Crystal  Space group  Theory  Result  expt.
LaMgTe2  Amm2  HSE06 hybrid DFT  maximum magnitude of the atomic-sphere moment μ(La) 0.10 Bohr magnetons  -
IrCuB  Fdd2, no. 43  r2SCAN meta-GGA  plasma energy ħω_p 2.45 eV; root-mean-square Fermi velocity 4.21 ×10⁵ m/s; electrical resistivity times electron MFP 38.4 ×10⁻¹⁶ Ω m²; smallest principal plasma frequency 2.17 eV; maximum Drude plasma frequency 2.84 eV; electrical resistivity times electron mean free path (ρ·λ) for transport along the best axis 31.1 ×10⁻¹⁶ Ω m²  -
delta-chromium  -  r2SCAN meta-GGA  G 124 GPa; E 323 GPa; lateral contraction ratio ν 0.30; ρ 7.54 g/cm3; bulk modulus B 275 GPa; universal anisotropy index A^U 0.77  density = 7.152 g/cm³ (Cr3Si type); Cr (Im-3m): shear modulus = 115 GPa (handbook value), Poisson's ratio = 0.21 (293 K); Cr (bcc, Im-3m): Young's modulus = 279 GPa, bulk modulus = 160 GPa
K<sub>2</sub>U<sub>2</sub>Se<sub>5</sub>  Cmce, no. 64  r²SCAN+rVV10  ΔH<sub>f</sub> -1.57 eV per atom  -
YZrRuIr  P4mm, no. 99  r2SCAN meta-GGA  yttrium electric field gradient (V<sub>zz</sub>) -1.05 ×10²¹ V/m²; EFG asymmetry parameter η at the Y site 0.00; zirconium electric field gradient (V<sub>zz</sub>) 1.87 ×10²¹ V/m²; EFG asymmetry parameter η at the Zr site 0.00; magnitude of the Zr quadrupole coupling constant 7.94 MHz; Zr NQR frequency ν<sub>NQR</sub> (highest line) 2.38 MHz  -
Y<sub>6</sub>C<sub>2</sub>O  C2/m, no. 12  r²SCAN+rVV10  avg. Bader vol. (Y) 22.3 Å^3; avg. Bader vol. (C) 20.8 Å^3; avg. Bader vol. (O) 14.4 Å^3  -
Ti<sub>3</sub>P  I-4, no. 82  r2SCAN meta-GGA  phosphorus electric field gradient (V<sub>zz</sub>) 1.48 ×10²¹ V/m²; EFG asymmetry parameter η at the P site 0.44  -
Rb<sub>3</sub>CaCe<sub>3</sub>S<sub>8</sub>  R-3m, no. 166  r²SCAN+rVV10  plasma energy ħω_p 0.13 eV; root-mean-square Fermi velocity 0.12 ×10⁵ m/s; electrical resistivity times electron MFP 401 ×10⁻¹⁶ Ω m²; smallest principal plasma frequency 0.02 eV; maximum Drude plasma frequency 0.16 eV; electrical resistivity times electron mean free path (ρ·λ) for transport along the best axis 271 ×10⁻¹⁶ Ω m²  -
Cs<sub>3</sub>PaTe<sub>8</sub>  I-42m, no. 121  r²SCAN+rVV10  calculated lowest direct energy gap with spin–orbit effects 0.88 eV  -
Tl<sub>3</sub>Pr<sub>2</sub>TmTe<sub>6</sub>  C2/m, no. 12  r²SCAN+rVV10  electron DOS mass m<sub>de</sub> 2.6 m0; effective density of states at the conduction band edge at room temperature 1e+20 cm⁻³; energy separation to the next conduction band 0.18 eV; effective mass of a hole (m*<sub>h</sub>) 0.23 m0; density-of-states mass m<sub>d</sub>* for holes 0.22 m0; effective DOS N<sub>v</sub> (T = 300 K) 2.6e+18 cm⁻³  -
Mg<sub>4</sub>AgIn<sub>5</sub>  P4/mmm, no. 123  r2SCAN meta-GGA  CIE 1976 lightness 93; color coordinate a* -1; b* coordinate in CIELAB colour space 1; CIELAB chroma C* 2  -
Y<sub>4</sub>HfIr<sub>5</sub>  P4/mmm, no. 123  r2SCAN meta-GGA  average net Bader charge per Y atom 1.69 e; average net Bader charge per Hf atom 1.83 e; average net Bader charge per Ir atom -1.72 e  -
MgHfAu<sub>2</sub>  P4/mmm, no. 123  r2SCAN meta-GGA  avg. Bader vol. (Mg) 5.8 Å^3; avg. Bader vol. (Hf) 14.2 Å^3; avg. Bader vol. (Au) 26.9 Å^3  -
LiAc<sub>2</sub>MoO<sub>6</sub>  P2<sub>1</sub>/c, no. 14  HSE06 hybrid DFT  maximum magnitude of the atomic-sphere moment μ(Mo) 0.50 Bohr magnetons  -
Rb4CaBr6  R-3c  r²SCAN+rVV10  energy separation between the two highest valence bands 0.00 eV  -
AgGa4Al5  C2/m  r2SCAN meta-GGA  number of electrons in occupied 4d states per Ag atom 9.8; occupied Ag 4d band center relative to the Fermi level -5.87 eV; number of electrons in occupied 4s states per Ga atom 1.2; occupied Ga 4s band center relative to the Fermi level -5.63 eV; number of electrons in occupied 4p states per Ga atom 2.0; occupied Ga 4p band center relative to the Fermi level -4.53 eV  -
BaAuZn<sub>2</sub>Ga  Imm2, no. 44  r2SCAN meta-GGA  unscreened free-electron (Drude) plasma energy 4.44 eV; smallest eigenvalue of the unscreened plasma frequency tensor 4.15 eV; first (lowest) plasmon energy 10.60 eV; −ε′/ε″ (633 nm) 0.78; solar absorptance at zero transmittance 34 %; VLT (10 nm film) 28 %  -
W<sub>2</sub>Mn<sub>5</sub>AlB<sub>2</sub>  P4/mbm, no. 127  r2SCAN meta-GGA  tungsten electric field gradient (V<sub>zz</sub>) 14.1 ×10²¹ V/m²; EFG asymmetry parameter η at the W site 0.41; aluminum electric field gradient (V<sub>zz</sub>) -0.58 ×10²¹ V/m²; EFG asymmetry parameter η at the Al site 0.00; magnitude of the Al quadrupole coupling constant 2.05 MHz; Al NQR frequency ν<sub>NQR</sub> (highest line) 0.616 MHz  -
Mg<sub>5</sub>In<sub>3</sub>  Cmmm, no. 65  r2SCAN meta-GGA  mean atomic volume 22.5 Å^3/atom  -
Na2AgMnCl5  Cmc21  r²SCAN+U  silver electric field gradient (V<sub>zz</sub>) -7.75 ×10²¹ V/m²; EFG asymmetry parameter η at the Ag site 0.15; manganese electric field gradient (V<sub>zz</sub>) -3.66 ×10²¹ V/m²; EFG asymmetry parameter η at the Mn site 0.36; magnitude of the Mn quadrupole coupling constant 29.2 MHz; Mn NQR frequency ν<sub>NQR</sub> (highest line) 8.55 MHz  -
In<sub>7</sub>Sn<sub>3</sub>  C2/m, no. 12  r2SCAN meta-GGA  ρλ along the worst axis 16.1 ×10⁻¹⁶ Ω m²  -
Cs<sub>2</sub>Co<sub>3</sub>FeF<sub>12</sub>  R-3m, no. 166  r2SCAN meta-GGA  average spin moment per Co atom including induced moments 3.29 Bohr magnetons; average spin moment per Fe atom including induced moments 4.88 Bohr magnetons  -
Ca<sub>2</sub>MgAg<sub>3</sub>Sn<sub>4</sub>  P-4m2, no. 115  r2SCAN meta-GGA  G 19.4 GPa; E 52.4 GPa; lateral contraction ratio ν 0.35; ρ 6.10 g/cm3; bulk modulus B 57.4 GPa; universal anisotropy index A^U 2.0  -
LaY<sub>3</sub>B<sub>24</sub>  Pmmm, no. 47  r2SCAN meta-GGA  plasma energy ħω_p 5.45 eV; root-mean-square Fermi velocity 9.86 ×10⁵ m/s; electrical resistivity times electron MFP 16.8 ×10⁻¹⁶ Ω m²; smallest principal plasma frequency 5.26 eV; maximum Drude plasma frequency 5.58 eV; electrical resistivity times electron mean free path (ρ·λ) for transport along the best axis 16.4 ×10⁻¹⁶ Ω m²  -